Simulation summary

Ca₂MnP₂O₉ (C2/c) was studied in r2SCAN meta-GGA, where its largest atomic spin magnetic moment equals 2.850 μ_B.
A free-standing 2D crystal of BiCl₃ (+1.6% uniaxial strain in its plane, at right angles to a shortest lattice vector) was studied in DFT (PBE), where its ionization potential (IP) equals 7.8 eV.
YScSi2O7 (C2) (C2 order with 100% unlike pairs) was studied in SevenNet-0 (machine-learned potential), where its average volume per atom equals 13 Å^3/atom.
Within PBE+D3, K₃HI₂ (P4/mmm) (on the lattice of Rb3HI2) is found to have a theoretical band gap of 3.1 eV.
Within r2SCAN meta-GGA, GaAl2InO6 (R3) (+1.5% shear strain between [1-100] and [0001]) is found to have a ΔE vs. the undeformed cell of 0.677 meV atom⁻¹ and a shear stress τ of 1.489 GPa.
Within PET-MAD-S 1.6 (machine-learned potential), CdBeF₄ (Cmmm) is found to have an E_f of -2.8 eV per atom.
Within DFT (PBEsol), PbZnSeTe (R3m) is found to have a minimum optical phonon frequency ω_min at the Γ point (imaginary modes negative) of 34.68 cm-1.
fluorite PbF₂ (at 2.5 GPa) was studied in DFT-LDA, where its theoretical band gap equals 4.2 eV. Experimentally, PbF2 (Fm-3m) at ambient pressure has a band gap of 5.84 eV (298 K, reflectance).
A free-standing 2D crystal of WS₂ (+2% biaxial strain in its plane) was studied in r2SCAN meta-GGA, where its ionization potential (IP) equals 5.8 eV.
Zr2VN (P63/mmc) was studied in RPBE (remark: doubtful: it includes the strain energy of another functional's geometry), where its E_f equals -0.7 eV per atom.
CsMnAsO4 (Pnma) was studied in PBE+U, where its unit cell dimension a equals 9.585 angstrom, its b-axis length equals 5.915 angstrom and its c lattice constant equals 10.40 angstrom.
Within DFT (PBE), MgO₂ (P4₂/mnm) is found to have a theoretical band gap of 0.0 eV. Measurements on MgO2 (Pa-3) find an optical gap of 4.41 eV (nanostructure, UV-Vis absorption).
HfSi₂O₆ (C222) (at 3 GPa) was studied in SevenNet-0 (machine-learned potential), where its average volume per atom equals 17 Å^3/atom.
Li₂La₂Cr₃O₁₀ (Immm) was studied in PBE+U, where its largest atomic spin magnetic moment equals 2.090 μ_B.
Within MACE-MPA-0+D3(BJ) (machine-learned potential), Tl₈TeS₃Se₄ (P3m1) is found to have an E_f of -0.1 eV per atom.
Within PET-MAD-S 1.6 (machine-learned potential), WMoP3Bi (Cm) is found to have an E_f of -0.1 eV per atom.
Within PET-OMAD-S (machine-learned potential), CaGaN (P4/nmm) is found to have an average volume per atom of 16 Å^3/atom. In the lab, CaGaN (P4/nmm) shows a volume of 16.05 Å³/atom (diffraction).
GaP (R3̄m) (+1% biaxial strain in the (11-20) plane) was studied in DFT (PBEsol), where its c lattice constant equals 19.26 angstrom, its D_calc equals 4.079 g/cc, its ⟨dNN⟩ equals 2.296 angstrom, its smallest first-neighbour distance of gallium equals 2.377 angstrom, its maximum first-shell bond length around gallium equals 2.473 angstrom and its strain component in the direction normal to (112̄0) equals -0.470 %. When unstrained GaP (zincblende, F-43m) is measured, the density is 4.14 g/cm³ (300 K).
Within DFT (PBE), SrTiO₃ (Amm2) (on the lattice of BaTiO3) (remark: without LO-TO splitting) is found to have an ω_max(Γ) of 573 cm-1. Experimentally, unstrained SrTiO3 (cubic perovskite, Pm-3m) has a highest zone-centre phonon of 544 cm⁻¹ (single crystal, 300 K, infrared ellipsometry).
Within PBE+D3(BJ), Re2S2SeTe (P3m1) is found to have a D_calc of 9.461 g/cc, a ⟨dNN⟩ of 2.466 angstrom, a unit cell dimension a of 3.192 angstrom, a c lattice constant of 12.79 angstrom and an average Re-site bond length (6 nearest neighbors) of 2.518 angstrom.
Within DFT (PBE), InCuSn₂ (P6̄m2) is found to have a minimum optical phonon frequency ω_min at the Γ point (imaginary modes negative) of 42.40 cm-1.
Within SevenNet-l3i5 (machine-learned potential), Ge₉Sn₂Si (Cm) (-0.75% uniaxial strain along [001]) is found to have an average volume per atom of 25 Å^3/atom.
hexagonal ReB₂ (+1% uniaxial strain along [1-100]) was studied in PET-OMat-S (machine-learned potential), where its ΔE vs. the undeformed cell equals 1.834 meV atom⁻¹ and its axial stress under uniaxial loading (tensile positive) equals 6.493 GPa.
Re₃Fe₃Pd₂ (Amm2) was studied in MACE-MPA-0 (machine-learned potential) (remark: without LO-TO splitting), where its ω_max(Γ) equals 197 cm-1.
Fe₂CoPd (P4/mmm) (-3.6% uniaxial strain along [001]) was studied in SevenNet-l3i5 (machine-learned potential) (remark: doubtful: it relaxed to a cell whose proportions differ from the given one's by over 8%), where its average volume per atom equals 13 Å^3/atom.
Within PET-MAD-S 1.6 (machine-learned potential), Ga₃PSb₂ (Imm2) is found to have a bulk modulus B0 of 56 GPa.
Al₂PBi (R3̄m) (on the lattice of Al2PSb) was studied in DFT-LDA, where its Fermi-level density of states equals 0.379 states/eV per atom and its mean Fermi speed equals 9.805 10⁵ m/s.
Within DFT (PBE), PtNiCu2 (C2/m) (at 3 GPa) is found to have a maximum first-shell bond length around nickel of 2.662 angstrom and a change in cell volume of -1.562 %.
Pt₃Ag (Cmmm) (-1.5% uniaxial strain along [001]) was studied in EAM (force field), where its ΔE vs. the undeformed cell equals 2.265 meV atom⁻¹ and its axial stress under uniaxial loading (tensile positive) equals -3.267 GPa.
Within r2SCAN meta-GGA, barium monoferrite (BaFe₂S₄) (I4/m) (+2.4% biaxial strain in the (001) plane) is found to have a direction-averaged hole mass mh (harmonic mean) of 2.214 m₀, a largest atomic spin magnetic moment of 3.263 μ_B, a ΔE vs. the undeformed cell of 5.597 meV atom⁻¹ and a half-trace of the in-plane stress tensor (compression negative) of 1.647 GPa.
Within DFT (PBEsol), TiCr2NbO8 (Cmmm) (on the lattice of TiRu2NbO8) is found to have a magnetic moment per atom of 0.4 μB/atom.
InGaAl₂P₄ (R3m) was studied in DFT (PBEsol), where its electron effective mass equals 0.37 m₀.